{"formula": "cubic BAs", "sg": "F-43m", "case": "+1.5% biaxial strain in the (001) plane", "xc": "GFN1-xTB (tight binding)", "average volume per atom [Å³ per atom]": 13, "measured": "unstrained BAs (F-43m): volume 13.63 Å³/atom (diffraction)"}
{"formula": "fluorite-type CoSi2", "case": "under 2 GPa pressure", "xc": "AM05", "average volume per atom [Å³ per atom]": 12, "measured": "CoSi2 (Fm-3m) at ambient pressure: volume 12.87 Å³/atom (diffraction)"}
{"formula": "Ti", "sg": "Fm-3m, #225", "case": "under 4 GPa pressure", "xc": "PBE", "average volume per atom [Å³ per atom]": 17, "measured": "Ti (P63/mmc) at ambient pressure: volume 17.64 Å³/atom (diffraction)"}
{"formula": "ClNa", "case": "biaxial ε_∥ = +1.5%, (001) plane", "xc": "LDA", "average volume per atom [Å³ per atom]": 21, "measured": "unstrained ClNa (Fm-3m): volume 22.42 Å³/atom (295 K, diffraction)"}
{"formula": "NaCl-type SY", "case": "under 1.5 GPa pressure", "xc": "LDA", "average volume per atom [Å³ per atom]": 20, "measured": "SY (Fm-3m) at ambient pressure: volume 20.65 Å³/atom (diffraction)"}
{"formula": "defect chalcopyrite Ga2HgTe4", "xc": "PBE", "average volume per atom [Å³ per atom]": 34}
{"formula": "corundum-type Ga2O3", "case": "under 12 GPa pressure", "xc": "PET-OMAD-S (machine-learned potential)", "average volume per atom [Å³ per atom]": 9, "measured": "Ga2O3 (C2/m) at ambient pressure: volume 10.44 Å³/atom (273 K, diffraction)"}
{"formula": "TaW3", "sg": "Cmmm", "xc": "r2SCAN", "average volume per atom [Å³ per atom]": 16}
{"formula": "PtAu", "sg": "P4/mmm", "xc": "PBEsol", "average volume per atom [Å³ per atom]": 16}
{"formula": "PPtY", "sg": "F-43m, #216", "xc": "PET-OMAD-S (machine-learned potential)", "average volume per atom [Å³ per atom]": 20}
{"formula": "NScTi2", "sg": "P63/mmc, #194", "xc": "PET-OMat-S (machine-learned potential)", "average volume per atom [Å³ per atom]": 15}
{"formula": "C2NbTi", "sg": "P4/mmm, #123", "xc": "PBE", "average volume per atom [Å³ per atom]": 11}